Fe2Co2Ni (space group I4mm) by revTPSS -> magnetic moment 1.88 μ_B/atom
YBaCuFeO<sub>5</sub> (space group #99), +1.5% uniaxial strain along [001] by revPBE -> magnetic moment 0.48 μ_B/atom
MnGaAlS<sub>4</sub>, isolated sheet by PBE -> magnetic moment 0.64 μ_B/atom
post-perovskite CaIrO<sub>3</sub>, at 12 GPa by PBE (remark: doubtful) -> magnetic moment 0.09 μ_B/atom [observed: CaIrO3 (Cmcm) at ambient pressure: saturation moment per atom = 0.008 μB (polycrystal, 5 K, SQUID magnetometry)]
Fe6GaSn (space group P-6m2), at 2.5 GPa by PBEsol -> magnetic moment 1.64 μ_B/atom
Rb<sub>2</sub>Fe<sub>2</sub>Ta<sub>4</sub>O<sub>13</sub> (space group #12) by r2SCAN -> magnetic moment 0.38 μ_B/atom
Ru5Cu3 (space group Im-3m) by PBE -> magnetic moment 0.39 μ_B/atom
CoFe2O4 (space group Fd-3m), -3% biaxial strain in the (001) plane, other dimensions held by PBE+U -> magnetic moment 1.86 μ_B/atom [observed: unstrained CoFe2O4 (spinel, Fd-3m): saturation moment per atom = 0.529 μB]
Ba<sub>2</sub>PrSbO<sub>6</sub> (space group #225) by r2SCAN -> magnetic moment 0.20 μ_B/atom
FeCoB (space group Ima2) by r2SCAN -> magnetic moment 1.21 μ_B/atom
AgTlVO<sub>4</sub> (space group #62) by r2SCAN -> magnetic moment 0.00 μ_B/atom
alpha-NiS (space group #194), on the lattice of NiAs by r²SCAN+rVV10 -> magnetic moment 0.38 μ_B/atom
rock-salt GdN by PBEsol -> magnetic moment 3.50 μ_B/atom [observed: saturation moment per atom = 3.3 μB (0 K)]
MgGeFe4O8 (space group F-43m), spins alternating (001) planes by WC -> magnetic moment 0.00 μ_B/atom
Fe<sub>2</sub>CoMnB<sub>4</sub> (space group #6) by PBEsol -> magnetic moment 0.52 μ_B/atom
Co<sub>2</sub>Cu<sub>3</sub> (space group #166) by PBEsol -> magnetic moment 0.62 μ_B/atom